Q: What does DFT (r2SCAN) give for Co₅Fe₄Ge₃O₁₆ (C2)?
A: The formation enthalpy is -1.49 eV per atom.

Task: estimate the DFT (r2SCAN) result for NaPt₆Zn₄In intermetallic (Cmmm).
Answer: incompressibility 163 GPa

Q: What does DFT (r2SCAN) give for KLi₆AsS₂ (R3̄m)?
A: The formation enthalpy is -1.16 eV per atom.

Q: What does the free ion's multiplets give for PuCoC₂ (plutonium cobalt carbide) (Amm2)?
A: The effective magnetic moment of the free f ion at 300 K is 1.4 μ_B.

Task: estimate the r2SCAN+rVV10 result for Na₂Mg(CO₃)₂ (R3̄).
Answer: crystallographic density D_x 2.81 g/cm³, formation energy with respect to competing phases -9 meV per atom and cohesive energy 5.40 eV per atom
Experimentally, it has a density of 2.73 g/cm³ (eitelite).

Task: estimate the r2SCAN+U result for La₄Co₂O₉ (lanthanum cobalt oxide) (P2).
Answer: average volume per atom 12.9 A^3/atom

Q: What does HSE06+D3 give for Na₄NbS₂F₃ (R3m)?
A: The average volume per atom is 13.9 A^3/atom.

Task: estimate the hybrid DFT (HSE06) result for CsInBr₂ (cesium indium bromide) (Pmc2₁).
Answer: calculated smallest direct band-gap energy E_g,dir 3.44 eV

Q: What does hybrid DFT (HSE06) give for Cs3SrF5 (Amm2)?
A: The calculated E_gap is 7.10 eV.

Q: What does DFT (PBE) give for Li2Ce2Bi3 (R-3m)?
A: The magnetization M is 0.00 Bohr magnetons per atom.

Q: What does DFT-LDA give for BaSn₅ intermetallic (P6/mmm)?
A: The formation enthalpy is -0.36 eV per atom.

Task: estimate the r2SCANh result for CaCuSc(CN₂)₃ (P6₃).
Answer: calculated E_gap 2.92 eV

Q: What does a test of r2SCAN+U's magnetic order (no splitting calculated) give for K2Co(SeO4)2·2H2O (P-1)?
A: The mean altermagnetic spin-splitting energy calculated with the HSE06 hybrid functional is 0.000 eV.

Task: estimate the r2SCAN+rVV10 result for KHg2TlAs2 (P21/m).
Answer: average volume per atom 25.5 A^3/atom

Q: What does r2SCAN+U give for NaMnF₃ (sodium manganese fluoride) (Fddd)?
A: The average volume per atom is 14.7 A^3/atom.
When NaMnF3 (Pnma) is measured, the volume is 12.76 Å³/atom (diffraction).

Q: What does DFT (r2SCAN) give for Y₂MnFe₃ intermetallic (R3̄m)?
A: The magnetization M is 0.00 Bohr magnetons per atom.

Task: estimate the PBE0 result for RbF₂ (rubidium fluoride) (I4/mmm).
Answer: formation enthalpy -1.82 eV per atom

Q: What does DFT (PBE) give for double perovskite LiBa2ReO6 (Fm-3m)?
A: The magnetization M is 0.00 Bohr magnetons per atom.

Task: estimate the r2SCAN+U result for KTi(SO₄)₂·H₂O (P2₁/m).
Answer: formation enthalpy -1.92 eV per atom

Q: What does r2SCAN+rVV10 give for Ta₃C₂ (tantalum carbide) (R3̄m)?
A: The average volume per atom is 12.6 A^3/atom.

Q: What does r2SCAN+rVV10 give for FrPbI3 (Pnma)?
A: The average volume per atom is 45.5 A^3/atom.

Q: What does hybrid DFT (HSE06) give for orthorhombic LaTaO₄?
A: The calculated E_gap is 4.94 eV.

Task: estimate the DFT (r2SCAN) result for Rh₂MoO₆ (rhodium molybdenum oxide) (P4₂/mnm).
Answer: formation enthalpy -1.43 eV per atom

Q: What does r2SCAN+rVV10 give for HgIF (P4/nmm)?
A: The calculated E_gap is 0.00 eV.